Within r2SCAN+D3(BJ)-ATM, NbMo3S8 (space group No. 44) (remark: doubtful: it includes the strain energy of another functional's geometry) is found to have a formation energy from the elements of -1.1 eV atom⁻¹.
Within HSE06+D3, C7H5AtO2 (space group No. 4) is found to have a D_calc of 2.976 g/cc, a ⟨dNN⟩ of 1.205 Å, a lattice constant a of 4.294 Å, a lattice parameter b of 5.869 Å, a cell length c of 14.69 Å and a conventional unit cell angle β of 93.05 deg.
Sc4PAsSb2 (space group P2/m) was studied in PET-OMAD-S (machine-learned potential), where its K0 equals 82 GPa.
As measured, unstrained Mn2AlB2 (Cmmm) has a volume of 9.35 Å³/atom (diffraction). Within PET-OMat-S (machine-learned potential), manganese aluminium boride MAB phase (space group No. 65) (+1.2% biaxial strain in the (001) plane) is found to have an atomic volume of 9 Å³ per atom.
Cr6FePt5 (space group No. 71) was studied in r2SCAN meta-GGA (remark: doubtful), where its density of states within about 0.4 eV of the Fermi energy equals 0.686 states/eV per atom, its spin polarization ratio near the Fermi energy equals 23.83 % and its largest local magnetic moment (spin contribution) equals 2.888 μ_B.
As measured, NiAl (Pm-3m) has a volume of 11.96 Å³/atom (diffraction). Within DFT (PBEsol), CsCl-type nickel monoaluminide is found to have an atomic volume of 12 Å³ per atom.
Within TM, Ba3MnBi2O9 (space group No. 164) is found to have a magnetization M of 0.2 μB per atom.
VPd5Te (space group P4/mmm) was studied in CHGNet 0.3.0 (machine-learned potential), where its atomic volume equals 17 Å³ per atom.
Within r2SCAN meta-GGA, In2Al4As5Sb (space group No. 156) is found to have a harmonic mean of the directional hole effective masses of 0.238 mₑ.
In the lab, unstrained VO2 (phase not stated) shows a band gap of 0.6 eV (insulating phase). Within r2SCAN+D3(BJ), rutile vanadium(IV) oxide (space group No. 136) (+1.5% shear strain between [001] and [100]) is found to have a theoretical electronic band gap of 0.0 eV.
germanium(II) oxide (GeO) (space group No. 62) was studied in r2SCAN+rVV10, where its polycrystalline shear modulus in the Voigt-Reuss-Hill approximation equals 25.51 GPa, its E_Hill equals 62.81 GPa and its νH equals 0.231.
Y2Co4Si3P (space group No. 99) was studied in mBEEF (remark: doubtful: it includes the strain energy of another functional's geometry), where its formation energy from the elements equals -0.9 eV atom⁻¹.
Within r2SCAN+D3(BJ), Hf3TaS2Te5Se (space group No. 6) is found to have a lattice constant a of 9.124 Å, a lattice parameter b of 3.763 Å, a cell length c of 9.554 Å, a D_calc of 7.582 g/cc, a ⟨dNN⟩ of 2.667 Å and a conventional unit cell angle β of 91.04 deg.
Within DFT-LDA, V3Pd2Pt (space group No. 123) (+1.6% uniaxial strain along [110]) is found to have a theoretical electronic band gap of 0.0 eV.
Within r2SCAN+SOC, Zr5In2C3 (space group R-3m) (remark: doubtful: it includes the strain energy of another functional's geometry) is found to have a formation energy from the elements of -0.9 eV atom⁻¹.
LiZrNiIn (space group P-43m) was studied in r2SCAN meta-GGA, where its atomic volume equals 17 Å³ per atom.